At the DFT-HSE06 level, ScCaIO6 in P-31c, #163 shows a calculated least direct gap of 4.86 eV.
At the DFT-HSE06 level, RuBa3LiO6 in R-3c, #167 shows a calculated least direct gap of 2.91 eV.
At the DFT-HSE06 level, CuFeVO5 in C2/c shows a calculated least direct gap of 2.97 eV.
According to DFT-HSE06, SiF4 in Pbcn, #60 has a calculated least direct gap of 10.34 eV.
At the DFT-HSE06 level, CaSr3H6F2 in Pm, #6 shows a calculated least direct gap of 5.24 eV and a calculated band gap with spin-orbit coupling of 4.63 eV.
According to r2SCAN+U, HfNi2BaO6 in C2/m, #12 has a calculated least direct gap of 0.76 eV.
At the DFT-HSE06 level, NbAlBeMgN4 in Pc, #7 shows a calculated least direct gap of 4.57 eV and a calculated band gap with spin-orbit coupling of 4.21 eV.
According to DFT-r2SCAN, ZrZnO3 in R3c, #161 has a calculated least direct gap of 4.38 eV.
According to r2SCAN+rVV10, TaGaPtTe5 in C2/m, #12 has a calculated least direct gap of 0.20 eV.
At the DFT-r2SCAN level, Ga2GeO5 in P2/m shows a calculated least direct gap of 2.86 eV.
At the DFT-HSE06 level, SbF3 in Ama2, #40 shows a calculated least direct gap of 6.34 eV.
In the lab, SiO2 (P42/mnm) shows an optical gap of 8.75 eV (single crystal, 290 K, optical absorption threshold). At the DFT-r2SCAN level, SiO2 in C2/m (no spin) shows a calculated least direct gap of 6.37 eV.
At the DFT-HSE06 level, B2O3 in Pbcn, #60 shows a calculated least direct gap of 10.82 eV.
At the DFT-HSE06 level, MgCdGe2P4 in P2221 shows a calculated least direct gap of 2.05 eV, a density of 3.79 g/cm³ and an energy above competing phases of 1 meV/atom.
According to DFT-HSE06, Zr3Sb2O10 in P-1 has a calculated least direct gap of 4.51 eV and a calculated band gap with spin-orbit coupling of 4.35 eV.
At the DFT-HSE06 level, SiB2CS2 in R3m, #160 shows a calculated least direct gap of 4.02 eV.
According to DFT-HSE06, RhMgLiH6 in F-43m, #216 has a calculated least direct gap of 5.12 eV.
According to r2SCAN+U, FeCuLaCaO5 in P4mm, #99 has a calculated least direct gap of 1.11 eV.
According to r2SCAN+rVV10, Mn2BaAs2 in I4/mmm, #139 has a calculated least direct gap of 0.73 eV.
In the lab, CuBS2 (I-42d) shows a band gap of 3.61 eV (powder, UV-Vis diffuse reflectance). According to DFT-HSE06, CuBS2 in P63/m, #176 has a calculated least direct gap of 3.04 eV.
At the r2SCAN+U level, Ni3O4 in Cmmm shows a calculated least direct gap of 1.43 eV.
According to DFT-HSE06, delafossite CuCoO2 in R-3m has a calculated least direct gap of 3.24 eV.
When Ga2ZnSe4 (defective stannite, I-42m) is measured, the band gap is 2.44 eV (single crystal, 0 K, temperature-dependent optical absorption). At the DFT-HSE06 level, Ga2ZnSe4 in P21/m, #11 shows a calculated least direct gap of 1.83 eV.
At the r2SCAN+U level, TiCrSiO5 in C2/c, #15 shows a calculated least direct gap of 1.60 eV.
According to DFT-HSE06, orthorhombic SiS2 in Ibam, #72 has a calculated least direct gap of 4.11 eV.
At the DFT-HSE06 level, LaV3O6 in C2/m shows a calculated least direct gap of 2.52 eV and a density of 5.03 g/cm³.
According to DFT-HSE06, NaCaBi in P4/nmm has a calculated least direct gap of 0.65 eV.
According to DFT-HSE06, TaMnBaNaO6 in F-43m, #216 has a calculated least direct gap of 2.62 eV, a density of 6.93 g/cm³ and an energy above competing phases of 79 meV/atom.
According to r2SCAN+U+rVV10, CuFeO(OH)2F in P1 has a calculated least direct gap of 1.92 eV.
According to DFT-r2SCAN, HfCoYN3 in Cm, #8 has a calculated least direct gap of 0.77 eV.
At the DFT-HSE06 level, Cu3BaO4 in P4/mmm, #123 shows a calculated least direct gap of 2.60 eV.
According to DFT-HSE06, Bi2Ra6O11 in C2/c, #15 has a calculated least direct gap of 2.91 eV.